Computed values

InTi4GeC2 (P-6m2, No. 187); vdW-DF-C09; density of states within about 0.4 eV of the Fermi level: 0.405 states/eV per atom
In2CdO4 (I4_1/amd, No. 141), substitutional niobium on the cadmium site, 1 in 4; HSE (remark: doubtful: it includes the strain energy of another functional's geometry); substitution energy: 0.31 eV
AlCa2F8, thin (100)-oriented layer, about 13 Å thick (on the ordered crystal's own axes), with Ba for the outermost Ca; SG4; work function: 6.03 eV
Y2Mo2Ge2C, (100) film, about 9 Å thick (on the ordered crystal's own axes), with Cr for the outermost Mo; LDA; density of states within about 0.2 eV of the Fermi level: 0.698 states/eV per atom; spin polarisation near the Fermi level: 15.70 %; largest spin moment on one atom: 2.492 μB
Fe2NiSe4 (C2/m, No. 12); GGA-PBEsol; lattice constant a: 12.05 Å; lattice constant b: 3.473 Å; lattice constant c: 5.845 Å; density: 7.441 g/cm³; mean distance to the nearest neighbour: 2.358 Å; β of the conventional cell: 117.4 °; vs measured: b = 3.54 Å (X-ray diffraction, on the paper's own axes)
Sn5Pt2, thin (10-11)-oriented layer, about 8 Å thick, with Ge for the outermost Sn; GGA-PBEsol; work function: 4.35 eV
Al6NiRh3 (P3m1, No. 156); WC; density of states within about 0.2 eV of the Fermi level: 0.504 states/eV per atom
YSr2SbO6 (R-3, No. 148); SevenNet-l3i5+D3(BJ) (machine-learned potential) (remark: without LO-TO splitting); highest zone-center phonon frequency: 737 cm-1
Zn2Cd3MgO6 (Cm, No. 8), substitutional manganese on the zinc site (site 1 of 2), 1 in 4; r²SCAN; net spin moment of the cell: 4.958 μB; largest spin moment on one atom: 4.081 μB
Ni4PtCo5Fe2 (P-1, No. 2); r²SCAN; formation energy: -0.06 eV/atom
Na4C4PN3 (Fmm2, No. 42); GGA-PBEsol (remark: doubtful); hole mass (harmonic mean over directions): 3.365 m_e
Mo5VTi2 (I4/mmm, No. 139), substitutional tantalum on the vanadium site, 1 in 4; GGA-PBEsol; density of states within about 0.4 eV of the Fermi level: 0.997 states/eV per atom
Cu2PtRh(11-20) surface (R3m, No. 160), 5.3 Å film; r²SCAN; surface energy: 2.12 J/m2
RhSbO4 (P21/c); GGA-PBEsol; formation energy: -1.16 eV/atom
InSiTeS2, two-dimensional structure; PET-OMAD-S (machine-learned potential) (remark: doubtful: the cell and its end members may not have kept one structure); energy of mixing from InSiTe3 and InSiS3 as such sheets: 10.85 meV/atom
Cu2ScSi2 (I4/mmm, No. 139), substitutional titanium on the scandium site, 1 in 5; GGA-PBEsol; density of states within about 0.4 eV of the Fermi level: 0.264 states/eV per atom
CdYb2S4 (I4_1/amd, No. 141); rev-vdW-DF2; density of states within about 0.4 eV of the Fermi level: 0.004 states/eV per atom
Ga3Ag4MgSr2 (P-4m2, No. 115); r2SCAN-L; density of states within about 0.4 eV of the Fermi level: 0.515 states/eV per atom
Pt5Cr3 (Cmmm, No. 65); r²SCAN; net magnetic moment: 1.28 μB/atom
RuO2 (C2/m, No. 12), substitutional nitrogen on the oxygen site (site 1 of 3), 1 in 24; GGA-PBEsol; density of states within about 0.4 eV of the Fermi level: 0.656 states/eV per atom
SrMg6Sn2 (P4/mmm), Bi substituting for Sn, 1 in 8; HSE (remark: doubtful); density of states within about 0.4 eV of the Fermi level: 0.315 states/eV per atom
In4NAs2Sb (R3m), neutral In-on-As antisite (site 1 of 2), 32-atom cell, from the pure elements; MACE-MPA-0 (machine-learned potential); formation energy: 1.54 eV
TiNi9Sb2 (P4/mmm), neutral Ni vacancy (site 3 of 4), 48-atom cell, from the pure elements; r²SCAN; formation energy: 0.50 eV
Mg2Cd2HgS5 (P1), Al substituting for Mg (site 2 of 2), 1 in 6; HSE; calculated widest gap near the Fermi level: 2.061 eV; calculated gap between filled and empty levels: 0.000 eV